DFT results

MS-PBEl run on alpha-zinc pyrovanadate, -1.5% axial strain in the [001] direction finished: calculated min. direct gap = 2.787 eV
HISS run on AlGaHgSc in Pmmm finished: calculated energy band gap = 0.00 eV
r2SCAN run on Fe2Rh in Fd-3m (remark: doubtful) finished: wavenumber of the lowest-lying optical phonon at the Brillouin zone centre (negative if imaginary) = 73.39 cm⁻¹
r2SCAN+D3(BJ) run on As4Se3 (tetraarsenic triselenide) in R-3m, at p = 1.5 GPa finished: wavenumber of the lowest-lying optical phonon at the Brillouin zone centre (negative if imaginary) = 30.13 cm⁻¹
r2SCAN run on NbO6Pb2Sn in R3m (remark: without LO-TO splitting) finished: highest phonon wavenumber at q = 0 (without LO–TO splitting) = 574 cm⁻¹
HSE06 run on Hf2N4NbZr in P4mm finished: calculated energy band gap = 0.00 eV
PET-OMAD-S (machine-learned potential) run on BeS3Te3Zn5 in P3m1 finished: isotropic shear modulus μ (Hill approximation) = 26.45 GPa, aggregate Young's modulus Y (VRH) = 69.17 GPa, elastic stiffness coefficient c11 = 101.0 GPa, elastic stiffness coefficient c12 = 41.95 GPa, elastic stiffness coefficient c13 = 31.59 GPa, elastic stiffness coefficient c33 = 127.8 GPa
RPA@r2SCAN run on AgGaGeO4 in I-4 finished: formation energy from the elements = -1.58 eV/atom
HSE06 run on LiS (lithium disulfide) in P-6m2 finished: mean atomic volume = 16.9 Å³/atom
HSE06 run on Ta2O5 (tantalum pentoxide) in Cmmm finished: maximum distance from O to its first-shell neighbors = 2.198 Å
r2SCAN run on GaInNiZr6 in P-6 finished: formation energy from the elements = -0.39 eV/atom
r2SCAN run on Cl6CsMgSb in P312 finished: density = 2.650 g/cc, mean nearest-neighbor separation = 2.644 Å, unit-cell edge length a = 6.745 Å, c-axis lattice parameter = 7.821 Å, avg. NN distance at the Mg site (6 neighbors) = 2.520 Å
SevenNet-l3i5 (machine-learned potential) run on L10 manganese aluminum, (110)-plane biaxial strain: -1.6% finished: E_strain = 3.901 meV per atom, mean biaxial stress (tension positive) = -3.028 GPa
r2SCAN run on Ge2HfO8Zr in I-4 finished: unit-cell edge length a = 4.863 Å, c-axis lattice parameter = 10.56 Å, density = 7.221 g/cc, mean nearest-neighbor separation = 1.832 Å
r2SCAN-L run on Sn2MoS3Te3 in P3m1 finished: calculated energy band gap = 0.00 eV
vdW-DF3-opt2 run on Cd2O6SbY in R3, in the unit cell of Cd2YBiO6 finished: calculated min. direct gap = 1.564 eV
WC run on A15 GeV3 in Pm-3n finished: DOS near EF (about ±0.2 eV) = 1.562 states/eV per atom
r2SCAN run on MoPt2 in Immm, -1.6% biaxial strain in the (100) plane finished: mean atomic volume = 14.8 Å³/atom [experiment: unstrained MoPt2 (Immm): volume = 15.06 Å³/atom (diffraction)]
LDA run on PtS3TeZr in P3m1, (0001)-plane biaxial strain: -1% finished: DOS near EF (about ±0.2 eV) = 0.249 states/eV per atom, E_strain = 2.150 meV per atom, mean biaxial stress (tension positive) = -1.514 GPa
HSE06 run on Br3Zn in C2 finished: mean atomic volume = 36.4 Å³/atom
SG4 run on CaP2PdRh in I-4m2 finished: mean atomic volume = 15.6 Å³/atom
PBEsol+DMFT run on Mn3S2Te2Zn in R3m, in the unit cell of Cd3ZnS2Te2 finished: largest lasting magnetic moment of any d shell in the paramagnetic regime = 4.857 μ_B, largest instantaneous d-shell moment m_inst = 4.872 μ_B
r2SCAN run on GaNiZn in Pmmm finished: unit-cell edge length a = 2.591 Å, b-axis length = 4.064 Å, c-axis lattice parameter = 4.207 Å, density = 7.264 g/cc, mean nearest-neighbor separation = 2.430 Å
r2SCAN run on In2Ga3Al2P7 in R3m finished: formation energy from the elements = -0.52 eV/atom